Compound  Space group  System  Theory  Remark  Result  measured
orthorhombic Mg2HgTe3  Cmc21  -  r2SCAN+rVV10  -  volume 33.8 Å³ per atom  -
rock salt MgO  -  -  a fit to the RPA's screening (on r2SCAN's bands)  -  inverse range of the screening 1.45 Å⁻¹  -
(100)-oriented B20 RuGe surface  -  -  DFT-r2SCAN  -  work function 4.60 eV  -
monoclinic SnSiO4  Cc  -  DFT-r2SCAN  -  formation energy -2.24 eV per atom  -
RbGaGe4Se10  Pc  -  r2SCAN+rVV10  -  formation energy -0.49 eV per atom  -
orthorhombic MnTi6SnO16  Cmm2  -  r2SCAN+U  -  shear modulus 117 GPa; Young's modulus 300 GPa  -
tetragonal CoRhGa2  P4/mmm  -  DFT-r2SCAN  -  bulk modulus 192 GPa  -
NaSr3Be3(BO3)3F4  R3m  -  DFT-r2SCAN  -  formation energy -3.17 eV per atom  -
trigonal RbZr2Ir3Pt2Al2As2  P-3m1  -  DFT-r2SCAN  -  volume 19.0 Å³ per atom  -
tetragonal LiTlCd2Se4  I-42m  -  r2SCAN+rVV10  -  magnetic moment 0.00 μB per atom  -
tetragonal NbON  P4/mmm  -  r2SCAN+rVV10  -  shear modulus 151 GPa; Young's modulus 384 GPa  -
(111)-oriented fluorite-type NiSi2 surface  -  sites: 2  RPA, on RPBE's structures  -  adsorption energy of H in the RPA -0.20 eV; adsorption energy of CO in the RPA 0.32 eV; adsorption energy of H less that of CO in the RPA -0.51 eV  -
monoclinic Al3AsS3  Pc  -  r2SCAN+rVV10  -  bulk modulus 49 GPa  -
(0001)-oriented trigonal Ag2Al3C surface  P-3m1  -  DFT-r2SCAN  -  work function 4.22 eV  -
orthorhombic Al16Hf6GeSiO40  Pmm2  -  r2SCAN0  -  computed band gap 7.23 eV  -
tetragonal Sr29La2O32  I4/mmm  -  DFT-r2SCAN  -  shear modulus 56 GPa; Young's modulus 139 GPa  -
barite (BaSO4)  -  (110)-oriented surface  DFT-PBEsol  perhaps lowered by a distortion  surface energy 0.42 J/m²  -
rhombohedral Ta4Se9  R3m  -  r2SCAN+D4  -  exfoliation energy 13.9 meV/Å²; exfoliation energy without the dispersion term 3 meV/Å²  -
rhombohedral Zr3N4  R3m  -  DFT-PBEsol  -  volume 12.8 Å³ per atom  Zr3N4 (I-43d): volume = 10.94 Å³/atom (diffraction)
PbY2S4  Cmcm  -  DFT-r2SCAN  -  volume 24.9 Å³ per atom  -
β-La  -  -  DFT-PBEsol  -  bulk modulus 27 GPa  bulk modulus = 24.8 GPa (fcc)
orthorhombic Ta3O2  Aem2  -  r2SCAN+rVV10  -  elongation of the equilibrium shape 1.4; flatness of the equilibrium shape 1.49; share of the equilibrium shape on its main form of face 44 %; mean surface energy of the equilibrium shape 1.46 J/m²; formation energy of a 5 nm particle -1.507 eV per atom; sphericity of the equilibrium shape 0.82  -
(121)-oriented orthorhombic Eu3GaO surface  Imma  -  RPBE  -  adsorption energy of whole N2 in RPBE -0.50 eV  -
rhombohedral Ca3V2O8  R-3m  -  r2SCAN+rVV10  -  formation energy -3.12 eV per atom  Ca3V2O8 (R3c): formation enthalpy = -3782.5 kJ/mol (298 K)